First-principles data

formula; space group; case; experimental value; theory; remark; highest zone-center phonon frequency [cm-1]
tetragonal PoAlGaS4; I-4; -; -; DFT-r2SCAN; without LO-TO splitting; 475
As2Se3; P-3m1; +0.8% biaxial strain in the (0001) plane; -; SevenNet-l3i5+D3(BJ) (machine-learned potential); without LO-TO splitting; 265
zinc-blende beryllium selenide; F-43m; -1.5% (001) biaxial strain; BeSe (F-43m): highest zone-centre phonon = 501 cm⁻¹ (film, Raman scattering); DFT-PBEsol; without LO-TO splitting; 521
trigonal BaNiZnF6; P312; -; -; DFT-r2SCAN; without LO-TO splitting; 451
orthorhombic Co2RhNi3Mg6; Immm; -; -; DFT-r2SCAN; without LO-TO splitting; 347
trigonal CuIn2SnBi; P3m1; lattice fixed to that of AuIn2SnBi; -; DFT-PBEsol; without LO-TO splitting; 136
orthorhombic KBa2TaO5; Immm; -; -; MACE-MPA-0 (machine-learned potential); without LO-TO splitting; 634
CsPb2F5; I4/mmm; +0.8% uniaxial strain along [100]; -; DFT-r2SCAN; without LO-TO splitting; 310
rhombohedral MgRh5; R32; -; -; HISS; without LO-TO splitting; 331
Nb3As; Pm-3n; -; -; DFT-HSE06; without LO-TO splitting; 277
rhombohedral Sn4SSe3; R-3m; uniaxial strain ∥ [1-100]: -2.4%; -; DFT-r2SCAN; without LO-TO splitting; 203
tetragonal MgZn2Te3; P-4m2; -; -; DFT-r2SCAN; without LO-TO splitting; 306
orthorhombic Pb2HfOS3; Immm; lattice fixed to that of Ba2HfOS3; -; MACE-MPA-0 (machine-learned potential); without LO-TO splitting; 308
orthorhombic Ba2HfOS3; Immm; -; -; PBEsol+U; without LO-TO splitting; 386
RaAuSeF; P4/nmm; -1.5% biaxial strain in the (110) plane; -; DFT-r2SCAN; without LO-TO splitting; 248
tetragonal Ba2SrLa3Ca6; I4mm; +1.5% (110) biaxial strain; -; CHGNet 0.3.0 (machine-learned potential); without LO-TO splitting; 122
Cu3Zr2TiN6; C2/m; -; -; DFT-PBEsol; without LO-TO splitting; 662
trigonal Sn4Ge7Si; P3m1; -1% (0001) biaxial strain; -; DFT-r2SCAN; without LO-TO splitting; 365
tetragonal AgCdPO4; I-4; lattice fixed to that of NaCdPO4; -; DFT-r2SCAN; without LO-TO splitting; 1024
hcp lutecium; -; +3% biaxial strain in (11-20), no Poisson relaxation; -; DFT-PBEsol; without LO-TO splitting; 112
tetragonal Li2TlAlSe4; I-4; -2% (001) biaxial strain; -; DFT-PBEsol; without LO-TO splitting; 386
ilmenite-type magnesium metagermanate; -; -3% (10-10) biaxial strain; unstrained MgGeO3 (R-3): highest zone-centre phonon = 719 cm⁻¹ (powder, 293 K, Raman spectroscopy); DFT-PBEsol; without LO-TO splitting; 734
tetragonal Ag2Ru5; I4/mmm; -; -; DFT-r2SCAN; without LO-TO splitting; 224
trigonal TiWS2Se2; P-3m1; under an applied pressure of 6 GPa; -; HSE06+D3(BJ); without LO-TO splitting; 413
NiCuZnAl; P4mm; -; -; DFT-PBEsol; without LO-TO splitting; 320
Mo3IrCuAl3; P3m1; -; -; DFT-PBEsol; without LO-TO splitting; 376
Y3O4Br; P4/mmm; -; -; DFT-PBEsol; without LO-TO splitting; 556
GaAlP2; C2/m; at 1 GPa; -; DFT-r2SCAN; without LO-TO splitting; 476
alpha-tin(II) sulfide; -; -1.5% (001) biaxial strain; -; DFT-PBEsol; without LO-TO splitting; 279
tetragonal Mn2GaSi; P4/mmm; -; -; DFT-r2SCAN; "doubtful; without LO-TO splitting"; 384
tetragonal Li2YGaTe4; I-4; -; -; PET-OMat-S (machine-learned potential); without LO-TO splitting; 290
rhombohedral boron nitride; -; -; highest zone-centre phonon = 1366 cm⁻¹ (rhombohedral, ABC stacking, powder, Raman spectroscopy); DFT (LDA); without LO-TO splitting; 1418